According to PET-OMAD-S (machine-learned potential), YScInN3 in Cmcm, orthorhombic has a Hill shear modulus of 104.6 GPa, a modulus of elasticity (Hill average) of 259.7 GPa, a highest zone-center phonon frequency of the computed cell of 563.7 cm-1 and a total energy with respect to the I4mm-ordered phase of -1.982 meV per atom.
According to PBE, an isolated sheet of Bi3Sb3Se2STe6 (uniaxially strained in-plane by +4.5%, normal to a shortest lattice vector, remaining dimensions unchanged) has an electron effective mass of 0.11 m0.
At the HSE06 level, LiPS3 in C2/m shows a calculated minimum direct energy gap of 3.190 eV.
According to PET-MAD-S 1.6 (machine-learned potential), Pb2GeSiO8 in Cmm2, orthorhombic ((010) biaxial strain, ε = +0.5%) has a strain energy of 0.819 meV per atom and a ⟨σ∥⟩ (tension positive) of 2.419 GPa.
According to AM05, Ti3Co2Ni2Si5 in Pmm2 (remark: doubtful: it includes the strain energy of another functional's geometry) has an E_f of -0.62 eV atom⁻¹.
At the r2SCAN+D3(BJ)-ATM level, ordered Ge0.5Si2.5N4 in I-4, tetragonal ((100) biaxial strain, ε = +3%) shows a mean electronic dielectric constant ε∞ of 4.618 and a directionally averaged long-wavelength refractive index of 2.149.
At the PBE level, orthorhombic tridymite (silicon dioxide) in C2221, orthorhombic ((001) biaxial strain, ε = -1%) shows an a-axis length of 4.993 Å, a unit cell dimension b of 8.808 Å, a c lattice constant of 8.396 Å, a mass per unit volume of 2.162 g/cm^3, an average nearest-neighbor distance ⟨dNN⟩ of 1.620 Å and a shortest Si nearest-neighbour distance of 1.615 Å. As measured, SiO2 (C2221) has a = 5.034, b = 8.755, c = 8.212 Å (diffraction, on the paper's own axes). As measured, unstrained SiO2 (α-tridymite, C2221) has a density of 2.26 g/cm³ (natural mineral).
According to r²SCAN, SnGe in F-43m (at 4 GPa) has a Hill shear modulus of 38.37 GPa, a modulus of elasticity (Hill average) of 97.96 GPa, an elastic stiffness coefficient c11 of 108.2 GPa, an elastic stiffness coefficient c12 of 55.44 GPa and an elastic stiffness coefficient c44 of 49.29 GPa.
According to LDA (VWN), La2RuAlO6 in R-3, rhombohedral (uniaxial ε_[0001] = -1.5%, ε⊥ = 0) has an electronic density of states near the Fermi level (within about 0.2 eV) of 0.470 states/eV per atom, a spin polarisation in the vicinity of the Fermi level of -74.31 % and a maximum local spin moment of 0.592 μ_B.
According to SevenNet-l3i5 (machine-learned potential), rock-salt scandium mononitride has a longitudinal sound velocity vl (polycrystalline) of 9.521 km/s, a polycrystalline transverse sound velocity of 5.740 km/s and a Debye temperature from elastic wave velocities of 837.9 K. In experiments on ScN (Fm-3m), the Debye temperature is 721 K.
According to PBEsol, ordered InSe0.75S0.25 in Pm-3m, cubic (ε_[111] = +3%, uniaxial) (remark: without LO-TO splitting) has a highest Γ-point phonon frequency of 154 cm-1.
According to PBEsol, wurtzite CdS in P63mc (started as wurtzite) has an E_f of -0.62 eV atom⁻¹. Measurements on it find a formation enthalpy of -161.9 kJ/mol (hexagonal).
According to GFN1-xTB (tight binding), PbGeSi6 in P3m1, trigonal has a V/N of 24.4 A^3/atom.
According to rev-vdW-DF2, cubic PTO in Pm-3m, cubic has a V/N of 12.2 A^3/atom. Experiment gives PbTiO3 (P4mm) a volume of 12.63 Å³/atom (diffraction).
At the PET-OMat-S (machine-learned potential) level, Mo3Ag in Pm-3m, cubic shows an E_f of 0.41 eV atom⁻¹.
At the PBE level, MnPt2Ni9 in P4/mmm shows an electronic density of states near the Fermi level (within about 0.4 eV) of 1.343 states/eV per atom, a spin polarisation in the vicinity of the Fermi level of -41.26 % and a maximum local spin moment of 3.375 μ_B.
According to MEAM (force field), FeCoNi2 in Pmm2, orthorhombic (uniaxial ε_[001] = +1%, ε⊥ = 0) has a strain energy of 1.003 meV per atom and a tension-positive uniaxial stress of 2.808 GPa.
According to PBE, HfIn3N4 in Pm-3m, cubic (remark: doubtful: it includes the strain energy of another functional's geometry) has an E_f of -0.03 eV atom⁻¹.
At the LDA level, 27R-silicon carbide shows a calculated band gap Eg of 2.05 eV. In experiments on SiC (4H, P63mc), the band gap is 3.2 eV (298 K).
At the PBE level, Ta4MoWCo2 in P4/mmm shows a net magnetization of 0.25 μB per atom.
According to PBEsol, CdMg3Te4 in Amm2 has a mass per unit volume of 4.103 g/cm^3, an average nearest-neighbor distance ⟨dNN⟩ of 2.778 Å, an a-axis length of 4.630 Å, a unit cell dimension b of 11.00 Å, a c lattice constant of 11.06 Å and an average distance from the Te site to its 4 nearest neighbors of 2.798 Å.
At the HSE06 level, an isolated sheet of MnBi2Se4 shows an ionization energy of 5.93 eV.
According to PBE, HfVN2 in P-6m2, hexagonal has a V/N of 10.4 A^3/atom.
According to PBE+D3(BJ), ordered Mg0.5Zn0.5O in Cm, monoclinic ((001) biaxial strain, ε = -1.5%) has a calculated band gap Eg of 1.91 eV. Experiment gives Mg0.5Zn0.5O (alloy) a band gap of 4.5 eV (film).
At the PBEsol+U level, ordered Cd0.5Zn0.5O in P3m1, trigonal ((10-10) biaxial strain, ε = -0.75%) shows a strain energy of 0.699 meV per atom and a ⟨σ∥⟩ (tension positive) of -1.059 GPa.
According to HSE06@PBE, Ruddlesden–Popper Li2SrNb2O7 in I4/mmm, tetragonal has a calculated band gap Eg of 3.53 eV.
At the PET-MAD-S 1.6 (machine-learned potential) level, AgCuIn2Se2S2 in P-4, tetragonal ((100) biaxial strain, ε = -0.8%) shows a V/N of 24.4 A^3/atom.
At the PBEsol level, Li4NbO4 in I4/m (at 8 GPa) shows a calculated band gap Eg of 0.00 eV.
At the PBEsol level, WMo2N3 in C2/m, monoclinic (uniaxial ε_[001] = +2.4%, ε⊥ = 0) shows an average nearest-neighbor distance ⟨dNN⟩ of 2.176 Å, a shortest W nearest-neighbour distance of 2.167 Å and a distance from W to its farthest first-shell neighbor of 2.181 Å.
According to r²SCAN, an isolated sheet of SnPtSe4 has a conduction band minimum below the vacuum level of 4.68 eV.
At the SevenNet-l3i5 (machine-learned potential) level, CdCuO2 in R3m, rhombohedral shows a lowest zone-center optical phonon frequency (negative if imaginary) of 58.16 cm-1.
According to PBEsol, Sn2CGe in P-4m2 (at 2 GPa) has an electronic density of states near the Fermi level (within about 0.2 eV) of 0.174 states/eV per atom and a mean carrier speed at the Fermi energy of 3.955 10⁵ m/s.